Simulation summary

Cu3Sn intermetallic (P63/mmc), (11-20) plane strained biaxially by -1.5% by GGA-PBEsol -> V/N 14 Å^3/atom [experimental value: unstrained Cu3Sn (Cmcm): volume 14.28 Å³/atom (293 K, diffraction)]
Th2N2Se (P-3m1), under uniaxial strain of -1% in the [1-100] direction by PBEsol+SOC -> V/N 20 Å^3/atom
In5NP4 (R3m) by SevenNet-0 (machine-learned potential) -> V/N 24 Å^3/atom
ordered MgS0.8Te0.2 (I-4m2), (001) plane strained biaxially by +0.75% by r²SCAN -> V/N 25 Å^3/atom
ReVS3Se (P3m1) by r2SCAN+rVV10 -> V/N 18 Å^3/atom
zinc-blende cadmium sulfide (F-43m) by r²SCAN -> V/N 25 Å^3/atom [experimental value: volume 24.81 Å³/atom (diffraction)]
CoPtNi2 intermetallic (P4/mmm) by r²SCAN -> V/N 12 Å^3/atom
AuPO4 (I-4) by r²SCAN -> V/N 12 Å^3/atom
Al3NP2 (P63mc), pressurized to 2.5 GPa by BLYP -> V/N 18 Å^3/atom
V5Pt (P-1) by HSE12 -> V/N 13 Å^3/atom
WTaS2Se2 (P3m1), (0001) plane strained biaxially by +1% by rVV10 -> V/N 21 Å^3/atom
strontium scandium gold oxide (Sr2ScAuO6) (Fm-3m) by r²SCAN -> V/N 13 Å^3/atom
ZnMgSi2As4 (Pc) by r²SCAN -> V/N 22 Å^3/atom
NbTi3C2N2 (Pmm2) by PET-OMat-S (machine-learned potential) -> V/N 11 Å^3/atom
calcium bromide (Fm-3m) by r2SCAN+D3(BJ)-ATM -> V/N 30 Å^3/atom [experimental value: CaBr2 (Pnnm): volume 32.74 Å³/atom (diffraction)]
Zr3MoPd2Si3 (Amm2) by r²SCAN -> V/N 17 Å^3/atom
Mg4AuAg2 intermetallic (R-3m) by r2SCAN+SOC -> V/N 20 Å^3/atom
potassium lanthanum sulfide (R-3m), under uniaxial strain of +1.5% in the [1-100] direction by PET-OMat-S (machine-learned potential) -> V/N 30 Å^3/atom [experimental value: unstrained KLaS2 (R-3m): volume 28.79 Å³/atom (300 K, diffraction)]
RbPCl6 (C2/m) by vdW-DF2 (remark: doubtful: it relaxed to a cell whose proportions differ from the given one's by over 8%) -> V/N 29 Å^3/atom
tin zinc oxide (SnZnO2) (P63mc) by r2SCAN+rVV10 -> V/N 15 Å^3/atom
ordered Zr0.5Hf0.5N (P-6m2) by PET-OMAD-S (machine-learned potential) -> V/N 12 Å^3/atom
barium tin oxide (Ba2Sn3O8) (C2/m), (001) plane strained biaxially by +0.75% by r2SCAN+D3(BJ)-ATM -> V/N 16 Å^3/atom
Ga4CdP4Se (R3m), under uniaxial strain of -1% in the [0001] direction by r2SCAN+SOC -> V/N 22 Å^3/atom
Ag2TlCsBr3Cl (P1) by r2SCAN+SOC -> V/N 35 Å^3/atom
ordered In0.25Ga0.75As (Pmm2), (010) plane strained biaxially by +0.5% by PET-OMAD-S (machine-learned potential) -> V/N 24 Å^3/atom
cesium rubidium tin oxide (CsRbSn2O3) (R-3m) by r²SCAN -> V/N 25 Å^3/atom
Sc3SiSe2 (Immm) by mBEEF -> V/N 21 Å^3/atom
SrCaMg4Si2Sn2 (Amm2) by HSE -> V/N 25 Å^3/atom
cubic aluminum nitride (F-43m), under uniaxial strain of -0.75% in the [111] direction by LDA -> V/N 10 Å^3/atom [experimental value: unstrained AlN (P63mc): volume 10.43 Å³/atom (diffraction)]
Mg3Sb2O8 (R-3m) by HSE -> V/N 12 Å^3/atom
CaMgAg2Zn intermetallic (F222) by GGA-PBEsol -> V/N 21 Å^3/atom
MgMoN2 (P63/mmc) by rev-vdW-DF2 -> V/N 10 Å^3/atom [experimental value: volume 9.68 Å³/atom (298 K, diffraction)]